Simulation summary

Formula; Space group; Case; Theory; Remark; Result; lab value
Rh3In2S2; R-3m; -; r2SCAN+D3(BJ); -; calculated band gap 0.00 eV; -
tetragonal SrLiSF; P4/nmm; -; PET-MAD-S 1.6 (machine-learned potential); -; formation energy -2.81 eV/atom; -
monoclinic La3BiS3; C2/m; -; PBEsol; without LO-TO splitting; highest zone-center phonon 307 cm-1; -
trigonal Zn3Pb3Se5Te; P3m1; -; PBEsol; doubtful; "mean electronic relative permittivity 9.725; long-wavelength refractive index (mean over directions) 3.119"; -
rhombohedral C3Si5; R3m; -; SCAN; -; density of states within about 0.2 eV of the Fermi level 0.144 states/eV per atom; -
tetragonal Y5Co4Cu; P4/mmm; with the lattice vectors of Sc5Co4Cu; HSE06; doubtful; density of states within about 0.2 eV of the Fermi level 0.397 states/eV per atom; -
orthorhombic SrLaPt2Ge6; Amm2; -; HISS; -; density of states within about 0.2 eV of the Fermi level 0.248 states/eV per atom; -
MoAu5; P2/m; -; r2SCAN; -; "lattice constant a 4.284 Å; lattice constant b 4.076 Å; lattice constant c 6.414 Å; density 17.00 g/cm³; mean distance to the nearest neighbour 2.847 Å; mean distance from Mo to its 12 nearest neighbours 2.909 Å"; -
10H-SiC; P3m1; (10-10)-plane biaxial strain: +1%; LAK; -; calculated smallest direct gap 3.986 eV; unstrained SiC (cubic, F-43m): smallest direct gap = 6.0 eV (300 K)
CsLiAu2F8; Imm2; -; HSE06; -; formation energy -1.74 eV/atom; -
tetragonal GaAl2As3; I-4m2; under uniaxial strain of -2% in the [001] direction; GFN1-xTB (tight binding); -; volume 22.3 Å³/atom; -
monoclinic Li2Tl2STe3; C2; -; r2SCAN+D4; -; calculated band gap 0.96 eV; -
tetragonal Hf4CO3; P4/mmm; -; LAK; -; volume 12.1 Å³/atom; -
triclinic ZnCd2S2Se; P1; -; PET-OMAD-S (machine-learned potential); -; lowest optical phonon at the zone centre (negative if imaginary) 20.41 cm⁻¹; -
tetragonal LiHg2TlS4; I-42m; -; HISS; -; calculated band gap 1.77 eV; -
Cd3Mg2STe4; Imm2; -; r2SCAN; -; hole mass (harmonic mean over directions) 0.408 m_e; -
tetragonal VRh2Pt; P4/mmm; -; HSE06; -; mean Fermi velocity 4.573 10⁵ m/s; -
MgMoN2; P63/mmc; -; LDA; -; calculated smallest direct gap 1.575 eV; -
hexagonal DyHBr2; P63/mmc; -; HSE06+D3(BJ); -; largest spin moment on one atom 4.883 μB; -
tetragonal ZrTiNi2Ge4; P4mm; under 10 GPa; HISS; -; volume 14.1 Å³/atom; -
hexagonal KYO2; P63/mmc; -; r2SCAN+D3(BJ)-ATM; -; volume 15.9 Å³/atom; -
cubic LiCu2Si; Fm-3m; under 20 GPa; PBEsol; -; "lattice constant a 5.452 Å; density 6.644 g/cm³; mean distance to the nearest neighbour 2.361 Å; shortest distance from Li to its first shell of neighbours 2.361 Å; longest distance from Li to its first shell of neighbours 2.361 Å; change in volume -11.89 %"; LiCu2Si (Fm-3m) at ambient pressure: a = 5.776 Å (diffraction)
tetragonal Hf2Ni2AlSb; I-42d; -; HISS; -; calculated band gap 0.62 eV; -
orthorhombic Nb2WCN2; Amm2; -; SOGGA; -; calculated band gap 0.00 eV; -
tetragonal Zr4W; I4/m; -; GAM; -; formation energy 0.16 eV/atom; -
tetragonal CsRbK2Se2; P4mm; -; r2SCAN+D3(BJ); -; hole mass (harmonic mean over directions) 1.586 m_e; -
Ag2Ga2SeSTe2; P1; -; HSE06; -; calculated smallest direct gap 1.409 eV; -
cubic ZrPtGe; F-43m; under 6 GPa; DD-r2SCANH; -; calculated smallest direct gap 2.483 eV; -
SnGe3O8; P2/m; -; PET-MAD-S 1.6 (machine-learned potential); -; volume 10.0 Å³/atom; -
rhombohedral Zr2GeC; R-3m; -; PET-MAD-S 1.6 (machine-learned potential); -; "elastic constant C44 62.58 GPa; Poisson's ratio (Hill average) 0.321; longitudinal speed of sound in a polycrystal 5.886 km/s; transverse speed of sound in a polycrystal 3.025 km/s; elastic Debye temperature 395.7 K"; -
rhombohedral CsRbK2ZnSb2; R3m; -; r2SCAN; -; hole mass (harmonic mean over directions) 1.460 m_e; -
tetragonal Cd2SnSiP4; I-4; (110)-plane biaxial strain: -1.2%; PBEsol; without LO-TO splitting; highest zone-center phonon 467 cm-1; -